MACE-MPA-0+D3(BJ) (machine-learned potential) run on Ba2ZnB2O6 (R-3m, no. 166) finished: atomic volume = 12.9 Å^3/atom; vs measured: Ba2ZnB2O6 (Pca21): volume 15.12 Å³/atom (diffraction)
PBEsol run on TaCo4Au (F-43m, no. 216) finished: atomic volume = 12.2 Å^3/atom